Calculations on hafnium zirconium sulfide (HfZr<sub>3</sub>S<sub>8</sub>) (P-4m2) with GGA-PBEsol (remark: without LO-TO splitting) yield a highest optical phonon frequency at Γ of 372 cm^-1.
With DFT-LDA, we obtain for the Ti-W compound TiW (Cmmm) (remark: without LO-TO splitting) a highest optical phonon frequency at Γ of 244 cm^-1.
With GGA-PBEsol, we obtain for calcium germanide (CaGe<sub>2</sub>) (P-3m1) (remark: without LO-TO splitting) a highest optical phonon frequency at Γ of 237 cm^-1.
Calculations on InS (P-6m2) with r2SCAN+rVV10 (remark: without LO-TO splitting) yield a highest optical phonon frequency at Γ of 297 cm^-1. When InS (Pnnm) is measured, the highest zone-centre phonon is 317.6 cm⁻¹ (single crystal, 300 K, Raman scattering).
With DFT-LDA, we obtain for rubidium bismuth fluoride (RbBiF<sub>4</sub>) (R-3m) (on the lattice of KBiF4) (remark: without LO-TO splitting) a highest optical phonon frequency at Γ of 468 cm^-1.
With PBE+rVV10L, we obtain for potassium magnesium scandium nitride (KMgScN<sub>2</sub>) (P-4m2) (remark: without LO-TO splitting) a highest optical phonon frequency at Γ of 494 cm^-1.
With GGA-PBEsol, we obtain for magnesium titanium oxide (MgTiO<sub>3</sub>) (R-3) (on the lattice of MgSnO3) (remark: without LO-TO splitting) a highest optical phonon frequency at Γ of 634 cm^-1. When unstrained MgTiO3 (R-3) is measured, the highest zone-centre phonon is 714 cm⁻¹ (powder, 293 K, Raman spectroscopy).
With r2SCAN+D3(BJ)-ATM, we obtain for potassium tantalum oxide (K<sub>3</sub>TaO<sub>8</sub>) (I-42m) (-1.5% biaxial strain in the (001) plane) (remark: without LO-TO splitting) a highest optical phonon frequency at Γ of 907 cm^-1. Experiment gives unstrained K3TaO8 (I-42m) a highest zone-centre phonon of 833 cm⁻¹ (powder, room-temperature Raman).
With MACE-MPA-0 (machine-learned potential), we obtain for the Nb-Mo compound NbMo (Pm-3m) (remark: without LO-TO splitting) a highest optical phonon frequency at Γ of 226 cm^-1.
Calculations on Ta<sub>2</sub>AsP (P-6m2) with GGA-PBEsol (remark: without LO-TO splitting) yield a highest optical phonon frequency at Γ of 381 cm^-1.
With GGA-PBEsol, we obtain for the Ru-Al compound RuAl<sub>2</sub> (I4/mmm) (+2% uniaxial strain along [100], other dimensions held) (remark: without LO-TO splitting) a highest optical phonon frequency at Γ of 442 cm^-1.
With PET-OMat-S (machine-learned potential), we obtain for MgCdPbGeO6 (R3) (remark: without LO-TO splitting) a highest optical phonon frequency at Γ of 599 cm^-1.